GePb5C2 (P3m1) by r²SCAN -> atomic volume 26 A^3/atom
HfPtNiZn (No. 216), (111) biaxial strain, ε = +1% by PET-OMat-S (machine-learned potential) -> atomic volume 16 A^3/atom
Zr2Ti2GeSi (P4mm), -1% biaxial strain in the (001) plane by PET-OMat-S (machine-learned potential) -> atomic volume 18 A^3/atom
LaAgSeTe (No. 166) by HSE06 -> atomic volume 30 A^3/atom
AlS (No. 194), 3 GPa by HSE06+D3 -> atomic volume 20 A^3/atom
ZrZnAl2 (No. 65) by HSE03+SOC -> atomic volume 17 A^3/atom
GaO (No. 44), +1% [010] uniaxial strain by r²SCAN -> atomic volume 15 A^3/atom
half-Heusler TiIrAs (F-43m), +1% biaxial strain in the (001) plane by PET-OMAD-S+D3(BJ) (machine-learned potential) -> atomic volume 17 A^3/atom
NH4I (No. 44) by r²SCAN+D3(BJ)-ATM -> atomic volume 16 A^3/atom
Nb4C3 (No. 160) by PBEsol -> atomic volume 12 A^3/atom
Sc3Bi2 (No. 166) by r²SCAN+rVV10 -> atomic volume 27 A^3/atom
In2BP3 (No. 119) by PET-MAD-S 1.6 (machine-learned potential) -> atomic volume 20 A^3/atom
chalcopyrite ZnGeAs2 (I-42d) by HSE06 -> atomic volume 23 A^3/atom; vs lab value: volume = 22.40 Å³/atom (diffraction)
LuAlTa2O8 (No. 44) by PBEsol -> atomic volume 12 A^3/atom
HfNb2O4 (No. 141) by r²SCAN -> atomic volume 11 A^3/atom
Ba3CoO6 (No. 12) by PBEsol -> atomic volume 15 A^3/atom
ZnTaVO6 (P1) by MACE-MPA-0 (machine-learned potential) -> atomic volume 16 A^3/atom
Ga2O3 (P63/mmc) by PBEsol -> atomic volume 10 A^3/atom; vs lab value: Ga2O3 (C2/m): volume = 10.44 Å³/atom (273 K, diffraction)
Ca2Sb2O7 (No. 12) by mBEEF (remark: doubtful: the cell isn't fully relaxed) -> atomic volume 17 A^3/atom; vs lab value: Ca2Sb2O7 (Fd-3m): volume = 12.27 Å³/atom (diffraction)
ordered Ba0.75Sr0.25GaSi (No. 187), -1.5% [0001] uniaxial strain by MS-PBEl -> atomic volume 26 A^3/atom
Ta2ZrMoP4 (No. 25) by r²SCAN -> atomic volume 16 A^3/atom
Ba2MgO3 (No. 71) by WC -> atomic volume 17 A^3/atom
CdMg3Te4 (Pmm2) by SevenNet-0 (machine-learned potential) -> atomic volume 35 A^3/atom
YCuIn (C2/m) by r²SCAN -> atomic volume 21 A^3/atom
Mo3Rh2Pt (No. 156) by mBEEF -> atomic volume 15 A^3/atom
ZrCo2P2 (No. 164), +1% [11-20] uniaxial strain by MACE-MPA-0 (machine-learned potential) -> atomic volume 14 A^3/atom
Cs2CaTe2 (Ibam) by optB88-vdW -> atomic volume 50 A^3/atom
Na2PtS2 (Immm) by HSE12s+SOC -> atomic volume 20 A^3/atom
Mg4SeO3 (No. 221) by PBEsol+D3 -> atomic volume 13 A^3/atom
GeGaAsS (No. 156) by rev-vdW-DF2 -> atomic volume 23 A^3/atom
Na2HPS4 (No. 1) by r²SCAN -> atomic volume 23 A^3/atom
Cd2HgAsI3 (Pm) by r²SCAN -> atomic volume 39 A^3/atom